Computed values

compound & symmetry & case & measured & method & remark & result \\
\hline
Pt3Ti3Ge2Si & P3m1, trigonal & biaxial ε∥ = +0.5%, (0001) plane & - & GGA-PBE & - & calculated Eg 0.83 eV \\
NiMo & P-6m2, hexagonal & - & - & GGA-PBE & - & volume per atom 13.4 Å³ per atom \\
SrMnPbO4 & P212121 & - & - & PBE+U & - & volume per atom 16.3 Å³ per atom \\
In7Te10 & R32 & - & volume = 35.52 Å³/atom (diffraction) & GGA-PBEsol & - & volume per atom 35.4 Å³ per atom \\
BaSrHf2O6 & R3m & - & - & MACE-MPA-0 (machine-learned potential) & doubtful & volume per atom 14.5 Å³ per atom \\
PbNaKN2 & P-4m2, tetragonal & - & - & PET-MAD-S 1.6 (machine-learned potential) & - & lowest q = 0 optical phonon frequency ν_opt (minus sign if imaginary) 58.89 cm^-1 \\
Zr3Al3C5 & P63/mmc & - & - & r²SCAN & - & volume per atom 12.2 Å³ per atom \\
MnVAs2 & P-3m1 & on the lattice of MnVSb2 & - & LDA & - & density of states within about 0.2 eV of the Fermi energy 1.090 states/eV per atom; mean carrier speed at the Fermi energy 2.058 10⁵ m/s; spin polarization near EF 47.16 %; maximum site-projected spin moment 3.435 μB \\